With r2SCAN, we obtain for the (110) surface of AgInTe2 [I-42d, no. 122] an IP of 5.37 eV.
Calculations on the (100) surface of hafnon (HfSiO4) with band alignment in G0W0 (on r2SCAN's bands) yield an IP (G0W0, most stable surface) of 9.87 eV and a one-shot GW electron affinity at the most stable facet of 1.59 eV.
With derived from HSE06+D3, and from the study of doping limits (r2SCAN, against HSE06's band edges), we obtain for chalcopyrite-type LiPN2 a width of the Fermi-level window between the doping limits of 3.98 eV.
Calculations on Zn3Mo2O9 [P21/m, no. 11] with r2SCAN+rVV10 yield an E_form of -1.93 eV/atom.
Calculations on a sulfur interstitial defect in CdZnSn2Sb4 [I-4, no. 82] with the study of a defect (r2SCAN+rVV10, against HSE06's band edges) yield a formation energy of the defect with the Fermi level at mid-gap, under growth conditions that favour it of 2.25 eV and a formation energy of the interstitial with the Fermi level at midgap, referenced to the pure element of 0.62 eV.
Calculations on PaSc3Ru3 [R3m] with r2SCAN yield a K_0 of 128 GPa.
Calculations on the (20-21) surface of PrPdCd [P-62m, no. 189] with r2SCAN yield a surface formation energy of 1.04 J/m².
Calculations on Zn8Ge8WTe7O48 [P312, no. 149] with r2SCANh yield a calculated band gap of 3.96 eV.
Calculations on Al2(CN2)3 [R-3c] with DD-RSH-CAM yield a calculated minimum direct energy gap less the fundamental gap with the dielectric-dependent range-separated hybrid DD-RSH-CAM of 0.02 eV.
Calculations on Ba6Sc2Al4O15 [Cc, no. 9] with r2SCAN (remark: without LO-TO splitting) yield a maximum zone-center phonon frequency (no LO-TO splitting) of 817 cm^-1.
Calculations on RbCuZrTe3 [P21/m, no. 11] with r2SCAN+rVV10, without spin-orbit coupling, averaged at 300 K, over all directions yield an average hole effective mass of 0.47 m_0.
Calculations on Mg4O3(OH)2 [P-3m1, no. 164] with r2SCAN+rVV10 yield a ρ of 3.18 g/cm^3, a decomposition energy (negative if stable) of 13 meV/atom and a crystal binding energy relative to isolated atoms of 4.88 eV/atom.
Calculations on 5H-BaVO3 with r2SCAN yield a K_0 of 121 GPa.
Calculations on BaYAgSe3 [Cmcm] with r2SCAN+rVV10 yield a volume of 26.7 Å³ per atom. When it is measured, the volume is 26.36 Å³/atom (diffraction).
With G0W0@r2SCAN, we obtain for Dy3BiO3 [C2/m, no. 12] (remark: 4f levels left out) a calculated G0W0 band gap of 1.06 eV.
With r2SCAN, we obtain for a neutral Hf vacancy in Sr2HfO4 [P42/ncm] (Hf-rich) a formation enthalpy of 16.25 eV.
Calculations on Ca2Mg2Al15 [R-3m] with r2SCAN yield a ρ of 2.48 g/cm^3, a decomposition energy (negative if stable) of 19 meV/atom, a crystal binding energy relative to isolated atoms of 3.33 eV/atom and a density of states at the Fermi level of 0.35 per eV per atom.
With r2SCAN+rVV10, we obtain for La5PSe4 [I4/mmm, no. 139] a net magnetization of 0.00 μB per atom.
Calculations on the (110) surface of Mg3Rh4Sn [Im-3m, no. 229] (sites: 2) with RPA, on RPBE's structures yield a CO adsorption energy (RPA) of -1.81 eV.
Calculations on the (001) surface of orthorhombic Cu3Ge with RPBE yield an adsorption energy of atomic hydrogen at the GGA-RPBE level of -0.09 eV, an adsorption energy of atomic sulfur at the GGA-RPBE level of -0.70 eV and a RPBE adsorption energy difference E_ads(H) − E_ads(S) of 0.62 eV.
Calculations on Mn3Co4Al [Im-3m, no. 229] with r2SCAN yield a ρ of 7.79 g/cm^3, a decomposition energy (negative if stable) of 41 meV/atom, a crystal binding energy relative to isolated atoms of 4.26 eV/atom and a density of states at the Fermi level of 0.51 per eV per atom.
With r2SCAN, we obtain for ScZrAu4 [P4/mmm, no. 123] a ρ of 13.82 g/cm^3, a decomposition energy (negative if stable) of -11 meV/atom, a crystal binding energy relative to isolated atoms of 4.64 eV/atom and a density of states at the Fermi level of 0.32 per eV per atom.
With r2SCAN+rVV10, we obtain for the (11-1) surface of AuPO4 [C2/c, no. 15] a semilocal EA of 5.75 eV and an IE (semilocal DFT) of 8.07 eV.
Calculations on the (100) surface of Mg2ZrIr3 [Cmmm] with PBEsol yield a surface formation energy of 2.11 J/m².
With r2SCAN, we obtain for Zr7GeV16O56 [R-3, no. 148] a G of 32 GPa and an elastic modulus of 66 GPa.
Calculations on HgSnSbP [Cc, no. 9] with r2SCAN+rVV10 yield a ρ of 6.68 g/cm^3, a decomposition energy (negative if stable) of 66 meV/atom, a crystal binding energy relative to isolated atoms of 2.60 eV/atom and a density of states at the Fermi level of 0.00 per eV per atom.
Calculations on the (100) surface of Nb5Ge [Cmmm, no. 65] with LDA yield a surface formation energy of 2.36 J/m².
With the study of adsorption in BEEF-vdW (on RPBE's structures), we obtain for the (0001) surface of Zr6GaC4 [P63/mmc, no. 194] (slab: large) a BEEF-vdW error estimate for E_ads(H) of 0.12 eV.
Calculations on the (110) surface of Pb24Ti7GeO40 [P1, no. 1] with r2SCAN (remark: perhaps lowered by a distortion) yield a surface formation energy of 0.55 J/m².
Calculations on TiNb5C4 [C2/m, no. 12] with r2SCAN yield an elongation of the equilibrium crystal shape of 1.01, a flatness of the Wulff construction of 1.039, an area fraction of the dominant facet family in the Wulff shape of 46 %, a weighted surface energy of the Wulff shape of 2.30 J/m², a formation energy E_f of 5 nm NPs of -0.401 eV/atom and a sphericity (Wulff construction) of 0.87.
With r2SCAN, we obtain for TiVP [Pnma, no. 62] a net magnetization of 0.00 μB per atom.
With r2SCAN+U+rVV10, we obtain for the (101) surface of TiV2O6 [Cm, no. 8] a surface formation energy of 1.02 J/m².